Computed values

- 2H-tin disulfide (P$\bar{3}$m1, trigonal), -2% [11$\bar{2}$0] uniaxial strain: GW (G0W0@PBE) calculated band gap 1.97 eV [experiment: unstrained SnS2 (hexagonal, P-3m1): band gap 2.3 eV]
- Fe5Co3 (Im-3m), +1.6% biaxial strain in the (001) plane, other dimensions held: DFT (PBEsol) magnetic moment 2.30 μB/atom
- Au$_2$Ni$_2$Pd$_2$InGe (P3m1, trigonal), at p = 1.5 GPa: DFT (PBEsol) volume 15.1 Å³/atom
- Ga$_2$PAs (Pmn2$_1$, orthorhombic): DFT (PBEsol) bulk modulus 77 GPa
- Li$_2$TaNbO$_6$ (R3, rhombohedral), strained +2.25% in shear between [11$\bar{2}$0] and [0001]: DFT (PBE) hole mass (harmonic mean over directions) 2.000 m_e, energy relative to the unstrained cell 1.105 meV/atom, shear stress 1.459 GPa
- Y$_2$MnFeO$_6$ (P$\bar{6}$m2, hexagonal), at p = 16 GPa: HSE06 hybrid DFT (remark: not the ground state) magnetic moment 0.90 μB/atom
- CrCoSb$_4$ (P2/m, monoclinic): PET-OMat-S (machine-learned potential) formation energy 0.01 eV/atom
- KNaGeAs$_2$ (Ima2, orthorhombic): PET-OMAD-S+D3(BJ) (machine-learned potential) volume 26.0 Å³/atom
- Nb$_4$CN$_3$ (Pm$\bar{3}$m, cubic): PET-OMat-S (machine-learned potential) shear modulus (Hill average) 112.9 GPa, Young's modulus (Hill average) 297.9 GPa, elastic constant C11 567.8 GPa, elastic constant C12 129.0 GPa, elastic constant C44 69.87 GPa, Poisson's ratio (Hill average) 0.320
- Al$_2$NP (P3m1, trigonal): DFT-LDA formation energy -0.81 eV/atom
- Sr2CaHf3O9 (P4/mmm), at 4.5 GPa: DFT (PBEsol) electron effective mass 0.46 m_e
- Ni$_3$AgCuIn (P$\bar{6}$m2, hexagonal), at p = 2.5 GPa: vdW-DF density of states within about 0.2 eV of the Fermi level 0.723 states/eV per atom
- AgCuCl$_2$ (P3m1, trigonal), biaxial ε$_∥$ = +2.4%, (0001) plane: HSE06 hybrid DFT calculated smallest direct gap 2.094 eV
- V$_2$W$_5$N$_7$ (Amm2, orthorhombic), strained +3% in shear between [010] and [001]: DFT (PBE) mean distance to the nearest neighbour 2.146 Å, shortest distance from V to its first shell of neighbours 2.135 Å, longest distance from V to its first shell of neighbours 2.167 Å
- NiCo2Al3 (P-3m1): DFT (PBE) volume 11.8 Å³/atom
- hexagonal close-packed osmium: DFT-LDA volume 13.7 Å³/atom [experiment: volume 13.99 Å³/atom (diffraction)]
- 4H-zinc sulfide, starting from P63mc structure 2: WC calculated band gap 2.43 eV [experiment: band gap 3.85 eV (4H)]
- Zn$_3$SeTe$_2$ (C2/m, monoclinic): DFT (PBEsol) density of states within about 0.4 eV of the Fermi level 0.308 states/eV per atom
- WMo$_3$Se$_4$Te$_4$ (P3m1, trigonal): PBE+D3(BJ) calculated band gap 0.40 eV
- ZrNbO$_4$ (P2$_1$/m, monoclinic): SCAN (remark: doubtful: it includes the strain energy of another functional's geometry) formation energy -3.20 eV/atom
- TiRu (P4/nmm, tetragonal), in the unit cell of TiCu: PBE+SOC calculated band gap 0.00 eV [experiment: unstrained TiRu (B2, Pm-3m): band gap 0 eV (a metal, no gap)]
- LiBGeO$_4$ (I$\bar{4}$, tetragonal), biaxial ε$_∥$ = +1.2%, (001) plane: DFT (PBEsol) (remark: without LO-TO splitting) highest zone-center phonon 918 cm-1
- CoPtAl$_2$ (Fm$\bar{3}$m, cubic): MACE-MPA-0 (machine-learned potential) formation energy -0.76 eV/atom
- tetragonal SmPd2Ga2 (I4/mmm, No. 139), uniaxial [100] strain of -0.8%: MACE-MPA-0 (machine-learned potential) energy relative to the unstrained cell 0.163 meV/atom, uniaxial stress, positive in tension -0.331 GPa
- Ba$_2$HfZrO$_6$ (P4/mmm, tetragonal): SevenNet-0 (machine-learned potential) bulk modulus 157 GPa
- Mo$_2$SSe$_3$, ultrathin sheet, uniaxial strain ε$_{xx}$ = -3%, x ∥ shortest lattice vector: HSE06@PBE calculated band gap 2.06 eV
- Sc$_4$InB$_2$N$_7$ (Cm, monoclinic), biaxial ε$_∥$ = +0.5%, (001) plane: DFT (PBE) longest distance from B to its first shell of neighbours 1.420 Å, strain normal to the (001) plane -0.439 %
- GeZrO$_4$ (Cmmm, orthorhombic): r2SCAN meta-GGA lowest optical phonon at the zone centre (negative if imaginary) 131.6 cm⁻¹
- WMo2 (Fmmm), on the lattice of NbMo2: DFT (PBE) calculated band gap 0.00 eV
- CoNi$_2$Sn$_6$ (I4/mmm, tetragonal), -2.4% biaxial (001) strain at constant perpendicular cell length: TPSS density of states within about 0.2 eV of the Fermi level 0.356 states/eV per atom
- Sc$_2$InAlN$_4$ (P4/mmm, tetragonal): PET-OMat-S+D3(BJ) (machine-learned potential) elastic constant C44 137.3 GPa, Poisson's ratio (Hill average) 0.211, longitudinal speed of sound in a polycrystal 8.281 km/s, transverse speed of sound in a polycrystal 5.012 km/s, elastic Debye temperature 741.2 K
- ScBa$_2$NbO$_6$ (Amm2, orthorhombic), in the unit cell of ScPb$_2$NbO$_6$: r2SCAN meta-GGA (remark: doubtful) hole mass (harmonic mean over directions) 1.671 m_e